| Formula | Symmetry | Theory | Calculated band gap Eg [eV] | expt. |
|---|---|---|---|---|
| Ti3Nb3SbTe13 | R3m | r2SCAN+rVV10 | 0.64 | - |
| trizinc diphosphate | C2/c | HSE06 | 5.54 | - |
| MoRuGe4 | Cm | HSE06 | 0.00 | - |
| Li3Hf3Ta2Co5Ge5 | R3m | r2SCAN+rVV10 | 1.30 | - |
| dilithium tungstate | C2/m | r2SCANh | 3.42 | Li2WO4 (R-3): optical gap 3.5 eV (indirect allowed Tauc fit, UV-Vis Kubelka-Munk Tauc plot) |
| ilmenite cadmium metatitanate | R-3 | r2SCANh | 4.41 | CdTiO3 (R-3): band gap 4.03 eV (film, 174.85 nm, UV-Vis transmission) |
| silver tantalate | R-3 | HSE06 | 3.89 | - |
| InAlS2 | R3m | HSE06+D3 | 1.92 | - |
| BiSbTe3 | C2/m | r2SCAN+rVV10 | 0.62 | - |
| YbBe2P2 | P-3m1 | r2SCAN+rVV10 | 0.00 | - |
| K5AlO4 | P21/c | HSE06 | 3.70 | - |
| Re3CoOs | P21/m | r2SCANh | 0.00 | - |